compound & space group & case & method & remark & result & measured \\
\hline
CaTeO$_{4}$ (calcium tellurate) & P6$_{2}$22 & - & DFT (PBEsol) & - & calculated density 3.505 g/cm³; average nearest-neighbour interatomic distance 1.921 Å; a-axis length 7.312 Å; length of lattice vector c 7.113 Å; ⟨d⟩ from the Te site to its 4 NNs 1.836 Å & - \\
cubic potassium tantalate & - & -4.5% strain along [111], no Poisson relaxation & DFT (PBE) & doubtful & minimum optical phonon frequency ω$_{min}$ at the Γ point (imaginary modes negative) 104.1 1/cm & - \\
LiTlGe & P63mc & - & DFT (PBEsol) & - & atomic volume 21.6 Å3/atom & - \\
CsSnBrI$_{2}$ perovskite & P4/mmm & under biaxial strain of -1.5% in the (001) plane & DFT (PBEsol) & - & atomic volume 42.8 Å3/atom & - \\
rock-salt ZrC & Fm-3m & - & r2SCAN meta-GGA & - & atomic volume 13.1 Å3/atom & volume = 12.98 Å³/atom (298 K, diffraction) \\
NaLiCu$_{2}$Se$_{2}$ & P4mm & +1.5% axial strain in the [001] direction & MACE-MPA-0 (machine-learned potential) & without LO-TO splitting & top zone-centre optical mode 216 1/cm & - \\
Mg2Al5 & I4/mmm & -1.2% uniaxial strain along [110] & PET-OMAD-S (machine-learned potential) & - & atomic volume 17.5 Å3/atom & - \\
ScCdInO4 & Imma & -3% uniaxial strain along [100] & DFT (PBE) & doubtful & direction-averaged hole mass m$_{h}$ (harmonic mean) 1.339 m_e & - \\